Computed values

Crystal  Symmetry  System  Theory  Remark  Result  experiment
FeN2  Pnnm  -  PBEsol+DMFT  -  largest paramagnetic-state d-shell local moment at long times 0.632 Bohr magnetons; maximum equal-time d-shell moment 1.697 Bohr magnetons; quasiparticle mass enhancement 1.794  -
La3Fe2RuCo6  C2/m  -  SevenNet-0 (machine-learned potential)  -  volume per atom 18 Å³/atom  -
CdSc2Se4  P-42m  on the lattice of CdGa2Se4  hybrid DFT (HSE06)  -  calculated smallest direct gap 2.733 eV  -
InZr2N3  C2/m  -  DFT (r2SCAN)  -  unit-cell parameter a 5.634 Å; cell parameter along the b axis 3.257 Å; unit-cell edge length c 8.062 Å; calculated density 7.617 g cm⁻³; average nearest-neighbor distance ⟨d_NN⟩ 2.294 Å; average distance d_avg from In to the 6 nearest atoms 2.329 Å  -
La4Pd2Zn2BC  I4/mmm  -1.2% uniaxial deformation along [100]  MS0  -  density of states N(E) averaged over approximately E_F ± 0.2 eV 0.566 states/eV per atom  -
VSn2S3Se3  R3  -  HSE06+D3(BJ)  -  enthalpy of formation -0.6 eV/atom  -
MgZnPbSnTe4  P2/m  -  SevenNet-l3i5 (machine-learned potential)  -  volume per atom 30 Å³/atom  -
GaAl2As3  C222  -  MS2  doubtful: it includes the strain energy of another functional's geometry  enthalpy of formation -0.5 eV/atom  -
Au2Al2Se3Te  C2  -  rMGGAC  -  effective mass of electrons 0.26 mₑ  -
ordered Sr0.5Ca0.5Au  Fm-3m  -  optPBE-vdW  -  volume per atom 26 Å³/atom  -
alpha-tin(II) sulfide  -  -1.5% isotropic strain within the (001) plane  HISS  -  volume per atom 25 Å³/atom  unstrained SnS (Pnma): volume = 24.54 Å³/atom (diffraction)
La2Co3AgSi4  C222  -  DFT (r2SCAN)  -  magnetization M 0.3 μ_B/atom  -